r2SCAN+SOC gives a (111) slab of Hf$_{6}$Al$_{2}$N [Fm$\bar{3}$m] (thickness t = 10.0 Å) an E$_{vac}$ − E$_{F}$ of 4.2 eV.
DFT (r2SCAN) gives neutral Ge$_{\mathrm{Si}}$ (next to 3 Ge and 1 Si) in Ge$_{3}$Si$_{5}$ [I$\bar{4}$2m] (64-atom supercell, Ge-rich conditions) a formation enthalpy of 0.0 eV.
DFT-PBEsol gives Hg2MgBe2Se3Te2 [Cm] a mean atomic volume of 25 Å3/atom.
BLYP gives Mg$_{2}$Hf$_{2}$ZnCd$_{3}$ [Fmmm] a density of states within about 0.4 eV of the Fermi energy of 0.458 states/eV per atom.
hybrid DFT (HSE06) predicts that Mg4Te3SO16 [P-43m] has an onset of the high-absorption region (α ≥ 10/μm) of 5.904 eV, a spectral reflectance at 589 nm of 2.903 %, an index of refraction n for 589 nm light of 1.411, an extinction coefficient at 589 nm of 0.000, an index of refraction n for 193 nm light of 1.612 and an extinction coefficient at 193 nm of 0.411.
DFT-PBEsol predicts that neutral Fe$_{\mathrm{Bi}}$ in Bi$_{2}$FeAlO$_{6}$ [R$\bar{3}$] (40-atom supercell, referenced to the pure elements) (remark: not the ground state) has a formation enthalpy of 1.5 eV.
DFT-PBEsol gives neutral V$_{\mathrm{Sb}}$ in Ti$_{2}$SbS [R3m] (supercell of 52 atoms) a density of states within about 0.4 eV of the Fermi energy of 0.676 states/eV per atom.
PET-MAD-S 1.6 (machine-learned potential) predicts that Al$_{\mathrm{Si}}$ (site 3 of 9) in Sn$_{7}$Si$_{9}$ [Cm] (1-in-27 replacement) has a ΔE$_{sub}$ of 0.4 eV.
hybrid DFT (HSE06) gives Mg$_{4}$La$_{2}$RhAg [Amm2] a density of states within about 0.4 eV of the Fermi energy of 0.480 states/eV per atom.
DFT (LDA) gives CsNa$_{2}$TaSe$_{2}$S$_{2}$ [Fmm2] (remark: doubtful: it includes the strain energy of another functional's geometry) an enthalpy of mixing ΔH$_{mix}$ from the I$\bar{4}$2m end members CsNa$_{2}$TaS$_{4}$ and CsNa$_{2}$TaSe$_{4}$ of -7.300 meV/atom.
HSE12 predicts that SnSiGe$_{2}$ [Imm2] has a calculated band gap E$_{g}$ of 0.5 eV.
DFT (r2SCAN) predicts that Sc$_{2}$Ge$_{2}$O$_{7}$ [P2$_{1}$/c] has a calculated band gap E$_{g}$ of 4.9 eV.
hybrid DFT (HSE06) predicts that a (10$\bar{1}$0) slab of MgYPd$_{4}$Sn$_{2}$ [R$\bar{3}$m] (thickness t = 5.3 Å) (remark: doubtful: it includes the strain energy of another functional's geometry) has an E$_{surf}$ of 1.1 J m-2.
DFT (r2SCAN) predicts that a (11$\bar{2}$0) slab of CaPdSeO$_{6}$ [P312] (thickness t = 5.0 Å) has an ionization energy of 6.9 eV.
PET-OMat-S (machine-learned potential) gives Pt4Au [C2/m] a polycrystalline shear modulus in the Voigt-Reuss-Hill approximation of 39.15 GPa, a Young's modulus (Voigt–Reuss–Hill average) of 110.9 GPa, an isotropic Poisson ratio (VRH) of 0.416, a longitudinal acoustic velocity (polycrystalline average) of 3.660 km s⁻¹, a polycrystalline transverse sound velocity of 1.389 km s⁻¹ and a θ$_{D}$ from elastic constants of 186.2 K.
DFT-PBEsol predicts that polydymite (Ni$_{3}$S$_{4}$) has a density of states within about 0.4 eV of the Fermi energy of 0.607 states/eV per atom.
PET-OMAD-S (machine-learned potential) gives Hf$_{5}$NbRu$_{4}$ [P4/mmm] a polycrystalline shear modulus in the Voigt-Reuss-Hill approximation of 81.25 GPa, a Young's modulus (Voigt–Reuss–Hill average) of 210.5 GPa, a C$_{11}$ of 318.8 GPa, a C$_{12}$ of 111.6 GPa, a C$_{13}$ of 99.96 GPa and a C$_{33}$ of 285.0 GPa.
DFT-PBEsol predicts that Ba$_{3}$Zn$_{11}$ [Immm] has a ΔE$_{f}$ of -0.1 eV/atom.
hybrid DFT (HSE06) gives Re substituting for Si in SiO2 [P6322] (25% Re) a calculated maximum gap around the Fermi energy of 2.984 eV and a total spin moment per cell of 1 μ_B. Measurements on undoped SiO2 (amorphous, fused silica) find a band gap of 9.0 eV (298 K).
r2SCAN-L predicts that Sc$_{\mathrm{Ti}}$ (site 2 of 2) in BaTiO$_{3}$ [C222$_{1}$] (1-in-6 replacement) has a total spin moment per cell of 1 μ_B and a maximum site-projected spin moment of 0.394 μ_B.
PBEsol+D3 predicts that Zn substituting for Ge (6-fold site) in titanite-type CaGe2O5 [C2/c] (1 in 8) (remark: doubtful: it includes the strain energy of another functional's geometry) has a ΔE$_{sub}$ of 4.3 eV.
HISS predicts that a (010) slab of CdSiN$_{2}$ [Pna2$_{1}$] (thickness t = 13.3 Å) (remark: doubtful: it includes the strain energy of another functional's geometry) has an E$_{surf}$ of 2.0 J m-2.
DFT-PBEsol predicts that Zn$_{\mathrm{Co}}$ in a sheet of CoAlCl$_{6}$ (1-in-4 replacement) (remark: doubtful) has a ΔE$_{sub}$ of -0.3 eV.
M06-SX gives Ni$_{\mathrm{Al}}$ (next to 8 Al and 4 Ti) in TiAl$_{2}$ [I4$_{1}$/amd] (1-in-16 replacement) a density of states within about 0.4 eV of the Fermi energy of 0.279 states/eV per atom.
DFT-PBEsol gives neutral Ca$_{\mathrm{i}}$ in SrCa$_{2}$Ag$_{9}$ [C2/m] (supercell of 36 atoms) a density of states within about 0.4 eV of the Fermi energy of 0.459 states/eV per atom.
HISS predicts that a (100) slab of Bi$_{2}$Te$_{2}$Se [P2$_{1}$/m] (thickness t = 12.3 Å) has a calculated E$_{g}$ (direct) of 1.039 eV. Measurements on bulk Bi2Te2Se (kawazulite, rhombohedral tetradymite-type, R-3m) find a band gap of 0.3 eV (single crystal, 295 K, infrared reflectance with Kramers-Kronig analysis).
SevenNet-l3i5 (machine-learned potential) predicts that the (110) surface of Hf3SiC [Cmcm] (6.5 Å film) has an E$_{surf}$ of 1.8 J m-2.
hybrid DFT (HSE06) gives a (11$\bar{2}$0) slab of KRhF$_{6}$ (thickness ≈ 8 Å) (remark: doubtful) an E$_{vac}$ − E$_{CBM}$ of 7.8 eV.
DFT (r2SCAN) predicts that neutral Sc$_{\mathrm{Ti}}$ in Ba$_{3}$ScTi$_{2}$O$_{9}$ [P$\bar{3}$m1] (supercell of 30 atoms) has a density of states within about 0.4 eV of the Fermi energy of 0.507 states/eV per atom, a spin polarization near the Fermi level of -55.64 % and a maximum site-projected spin moment of 0.171 μ_B.
RS-DDH gives Au$_{\mathrm{Sn}}$ in CaSnO$_{3}$ [R$\bar{3}$] (Au doping level: 12.5%) a calculated maximum gap around the Fermi energy of 3.133 eV, a calculated gap between the highest occupied and lowest unoccupied levels of 3.133 eV, a total spin moment per cell of 1 μ_B and a maximum site-projected spin moment of 0.376 μ_B. As measured, undoped CaSnO3 (R-3) has a band gap of 4.4 eV (powder, optical absorption).
HISS gives a (10$\bar{1}$0) slab of β-TeO$_{3}$ (thickness t = 7.2 Å) (remark: doubtful: it includes the strain energy of another functional's geometry) an E$_{surf}$ of 1.6 J m-2.
hybrid DFT (HSE06) gives a (11$\bar{2}$0) slab of CoAuAgSn$_{2}$ [P3m1] (thickness t = 4.3 Å) a density of states within about 0.2 eV of the Fermi energy of 0.237 states/eV per atom and a maximum site-projected spin moment of 1.981 μ_B.